Compound, Symmetry, Functional, Remark, B_0 [GPa], experimental value
InAlGa2O6, R3, MACE-MPA-0 (machine-learned potential), -, 186, -
Cd4S2TeSe, "I-42m, #121", Stillinger-Weber (force field), -, 54, -
Si3Ge5, "P-43m, #215", Tersoff (force field), -, 84, -
Ga4Nb3Ta3, "Amm2, #38", PET-OMat-S (machine-learned potential), -, 175, -
WN2, "P-6m2, #187", DFT-r2SCAN, -, 376, -
ZnCd2MgS4, "Pm, #6", SevenNet-0 (machine-learned potential), -, 55, -
CuIr, "P-6m2, #187", MACE-MPA-0 (machine-learned potential), -, 244, -
InGaSb2, "P3m1, #156", DFT-PBE, -, 41, -
Ti2SnZrBa4O12, "Pmm2, #25", SevenNet-0 (machine-learned potential), -, 120, -
AlGaIn2AsP3, "Pmm2, #25", PET-OMat-S (machine-learned potential), -, 64, -
InGaAl2O6, Cm, MACE-MPA-0+D3(BJ) (machine-learned potential), -, 158, -
Al3Ni3Zr2Hf, "Amm2, #38", PET-OMat-S (machine-learned potential), -, 132, -
VWC2, "Pmm2, #25", MACE-MPA-0 (machine-learned potential), -, 398, -
zinc-blende InSb, F-43m, DFT-PBE, -, 37, bulk modulus = 47.3 GPa
HgZnPd6, "P-6m2, #187", DFT (LDA), -, 198, -
Al2Cd, "Immm, #71", MACE-MPA-0 (machine-learned potential), doubtful: it relaxed to a cell whose proportions differ from the given one's by over 8%, 55, -
Al4SiO8, "C2/m, #12", DFT-PBEsol, -, 192, "Al4SiO8 (mullite, Pbam): bulk modulus = 166.5 GPa (single crystal, 298 K, derived from single-crystal elastic constants, resonant ultrasound spectroscopy)"
Zn3CdSO3, "Pm, #6", DFT-PBEsol, -, 92, -
Nb2TaGe6, "C222, #21", PET-MAD-S 1.6 (machine-learned potential), -, 139, -
Ti2ZrSr2BaO9, "P-3m1, #164", rigid-ion Morse (force field), -, 169, -
Cs2BrCl, Fm-3m, PET-OMAD-S (machine-learned potential), -, 17, -
L12 Au3Ag, -, PET-OMat-S (machine-learned potential), -, 122, -
Ga2Al3P3As2, Imm2, PET-MAD-S 1.6 (machine-learned potential), -, 73, -
InScN2, "I4_1/amd, #141", MACE-MPA-0 (machine-learned potential), -, 183, -